In the lab, PtO2 (P-3m1) shows a band gap of 1.3 eV (film, optical).
Task: estimate the B3LYP result for PtO2 in P63mc (+2% biaxial strain in the (0001) plane, other dimensions held).
Answer: calculated band gap 3.0 eV